Within r2SCAN+U+rVV10, the (01-1) surface of iron(III) molybdate (Fe2Mo3O12) (P-1) is found to have an IP of 8.8 eV.
The (102) surface of RbCuTe (Cmcm) was studied in r²SCAN, where its IP equals 4.0 eV.
The (010) surface of thallium(I) difluorophosphate (TlPO2F2) (Cmcm) was studied in r2SCAN+rVV10, where its IP equals 7.2 eV.
The (110) surface of TiO2 (I4/mmm) was studied in r²SCAN, where its IP equals 7.1 eV. Experimentally, TiO2 (P42/mnm) has an ionisation energy of 8.2 eV ((110) face).
Within r²SCAN, the (110) surface of TlGaO2 (Ima2) is found to have an IP of 5.3 eV.
Within r2SCAN+rVV10, the (10-1) surface of Mg4ZnO5 (C2/m) is found to have an IP of 5.1 eV.
The (0001) surface of HgSi2O4 (P-3m1) was studied in r²SCAN, where its IP equals 3.4 eV.
The (0001) surface of ilmenite-type zinc metatitanate (R-3) was studied in r²SCAN, where its IP equals 6.6 eV.
Within r2SCAN+rVV10, the (110) surface of GaAlSb2 (I-42d) is found to have an IP of 4.9 eV.
The (100) surface of Pb3Hf2O10 (Pca2_1) was studied in r²SCAN, where its IP equals 7.3 eV.
The (100) surface of K2HgCdF6 (P2_1/c) was studied in r2SCAN+rVV10, where its IP equals 7.1 eV.
The (0001) surface of AcSBr (R-3m) was studied in r²SCAN, where its IP equals 6.5 eV.
The (10-14) surface of Al3VO6 (R32) was studied in r2SCAN+U, where its IP equals 4.8 eV.
Within r²SCAN, the (010) surface of SrY2Si3O10 (P-1) is found to have an IP of 6.1 eV.
The (110) surface of RbGaTe2 (I4/mcm) was studied in r2SCAN+rVV10, where its IP equals 3.1 eV.
Within r²SCAN, the (0001) surface of BaPbSi3O9 (P-6c2) is found to have an IP of 5.5 eV.
Within r²SCAN, the (10-10) surface of tungsten dinitride (WN2) (P6_422) is found to have an IP of 6.3 eV.
Within r²SCAN, the (010) surface of KAlO(TeO3) (Cmc2_1) is found to have an IP of 5.2 eV.
Within r²SCAN, the (001) surface of NaLa(O2)2 (P-1) is found to have an IP of 5.1 eV.
Within r²SCAN, the (211) surface of CaCdBe(SO4)F4 (Pmma) is found to have an IP of 7.7 eV.
The (021) surface of Sc3BO6 (Pnma) was studied in r²SCAN, where its IP equals 7.1 eV.
Within r²SCAN, the (010) surface of NaInGeO4 (Pnma) is found to have an IP of 6.2 eV.
The (10-10) surface of GeSi2N4 (R-3) was studied in r²SCAN, where its IP equals 5.3 eV.
Within r2SCAN+rVV10, the (10-2) surface of Zn3SnPN5 (P2_1) is found to have an IP of 5.2 eV.